Simulation summary

LaTeBr (space group Pnma, orthorhombic); r2SCAN+rVV10; area-averaged γ of the equilibrium crystal shape (ECS): 0.35 J/m2; area fraction of the dominant facet family in the Wulff shape: 44 %; flatness of the equilibrium crystal shape: 1.25; Wulff shape elongation: 1.37; degree of sphericity of the equilibrium crystal habit: 0.87; formation energy E_f of 5 nm NPs: -1.910 eV per atom
double perovskite Lu₂CoMnO₆; HSE06; magnetic moment per atom: 0.60 Bohr magnetons per atom; vs expt.: saturation moment per atom = 0.6 μB (monoclinic double perovskite, ceramic, in a saturating field, 0.5 K, pulsed-field extraction magnetometry)
palladium gold niobium telluride Pd₃AuNb₂Te₁₂ (space group C2/m, monoclinic); r2SCAN+rVV10; magnetic moment per atom: 0.00 Bohr magnetons per atom
Nb2O5 (space group I-4); r2SCAN, with faces that a learned potential relaxed and DFT didn't; nanoparticle formation energy ΔEf at a size of 5 nm, using slab models relaxed only with a machine-learned interatomic potential: -2.770 eV per atom